crystal	space group	system	theory	remark	calculated electronic band gap [eV]	lab value
OI-hafnium(IV) oxide	-	-	HSE06 hybrid DFT	-	6.0	HfO2 (P21/c): band gap 5.9 eV
NiFe2O4	C2/m	-	r²SCAN+U	-	1.6	-
tetragonal FeBeSi	P4/nmm, no. 129	-	HSE06 hybrid DFT	-	1.1	-
orthorhombic Ba3Ru2P4	Fdd2, no. 43	-	r2SCAN meta-GGA	-	0.0	-
BaTaAg	Cmmm	-	r2SCAN meta-GGA	-	0.0	-
tetragonal CuMgNiCoSe4	I-4, no. 82	-	r²SCAN+rVV10	-	0.0	-
monoclinic Mn2W2O9	C2/c, no. 15	-	HSE06 hybrid DFT	-	2.8	-
tetragonal Y2Mn2O3Se2	I4/mmm, no. 139	-	HSE06 hybrid DFT	-	2.3	-
rhombohedral BiCuNi2O6	R3, no. 146	-	r²SCAN+U+rVV10	-	0.7	-
ScZr3N5	P-1	-	r2SCAN meta-GGA	-	1.4	-
monoclinic Si2Sb2Te	P2/c, no. 13	-	r²SCAN+rVV10	-	0.0	-
tetragonal vanadium(IV) oxide	I-4, no. 82	-	r²SCAN+U	-	0.2	VO2 (phase not stated): band gap 0.6 eV (approximate value)
triclinic K3Si3N5	P-1, no. 2	-	GW (G0W0@r²SCAN)	-	4.4	-
monoclinic Zn3Fe2GeS8	Pc, no. 7	-	HSE06 hybrid DFT	-	2.4	-
orthorhombic BaCr2Te4	Pnma, no. 62	-	r2SCAN meta-GGA	without spin-orbit coupling	0.2	-
AgGaS2	P21/c	-	HSE06 hybrid DFT	-	2.1	AgGaS2 (phase not stated): band gap 2.7 eV (single crystal, approximate)
triclinic Zr3NS4O17F5	P1, no. 1	start: HSE06	GW (G0W0@HSE06)	-	5.7	-
Ni2MoO5	I41/amd	-	HSE06 hybrid DFT	-	2.0	-
LiYZr2N4	R-3m	-	HSE06 hybrid DFT	-	2.3	-
cubic bismuth vanadium tetraoxide	P-43m, no. 215	-	r2SCAN meta-GGA	-	3.4	-
monoclinic Hf5TiC5	C2/m, no. 12	-	r2SCAN meta-GGA	-	0.0	-
hexagonal AlO(NO3)	P6_1, no. 169	-	HSE06 hybrid DFT	-	5.3	-
tetragonal Cd4TeSeS2	I-42m, no. 121	-	HSE06 hybrid DFT	-	1.6	-
monoclinic HfV2O5	Cc, no. 9	-	r²SCAN+U	-	0.9	-